Simulation summary

Q: What does MACE-MPA-0 (machine-learned potential) give for tetragonal RhSn2 (space group I4/mcm)?
A: The volume per atom is 20.1 Å³/atom.
When it is measured, the volume is 19.37 Å³/atom (diffraction).